La3CuSnSe7 (space group P63), biaxial ε∥ = -1.2%, (0001) plane / r2SCAN meta-GGA / volume: 26.6 Å³/atom
CaCu2SiS4 (space group I-42m), uniaxially strained by -0.8% along [100] / r2SCAN meta-GGA / volume: 19.6 Å³/atom
Co2Zn2Ge (space group P-3m1) / PET-OMat-S (machine-learned potential) / volume: 13.8 Å³/atom
ordered Mg0.5Zn0.5O (space group P4/mmm), (1,1) superlattice / PBEsol+U / volume: 9.6 Å³/atom
Ba3RaF8 (space group Pm-3m) / PET-MAD-S 1.6+D3(BJ) (machine-learned potential) / volume: 20.1 Å³/atom
Ti2AlN (space group P63/mmc) / r2SCAN meta-GGA / volume: 13.1 Å³/atom
VMnIn2 (space group F-43m) / DFT-LDA (remark: doubtful) / volume: 16.1 Å³/atom
Cs2CdS2 (space group Ibam), biaxial ε∥ = +1.6%, (010) plane / MS1 / volume: 36.9 Å³/atom
titanite-type CaGe2O5 (space group C2/c), -1% uniaxial strain along [010] / PET-OMat-S (machine-learned potential) / volume: 11.8 Å³/atom [expt.: unstrained CaGe2O5 (P1): volume = 11.28 Å³/atom (diffraction)]
VNi6Sn (space group P4/mmm) / DFT (PBEsol) / volume: 11.6 Å³/atom
ordered RbSbS0.5TeSe0.5 (space group P1) / AM05 / volume: 39.8 Å³/atom
OsRuFe2P8 (space group C2/m), uniaxially strained by -1% along [001] / DFT (PBEsol) / volume: 13.3 Å³/atom
NaLaTe2 (space group R-3m) / DFT-LDA / volume: 32.6 Å³/atom
ordered Mg0.25Cd0.25Zn0.5Te0.25S0.75 (space group Cm) / DFT (PBEsol) / volume: 23.4 Å³/atom
ordered BaZn0.5Cd0.5 (space group Fm-3m) / HSE12+SOC / volume: 37.3 Å³/atom
GaAs (space group P42/mnm), biaxial ε∥ = +2.4%, (001) plane / HSE06 hybrid DFT / volume: 25.1 Å³/atom [expt.: unstrained GaAs (F-43m): volume = 22.59 Å³/atom (diffraction)]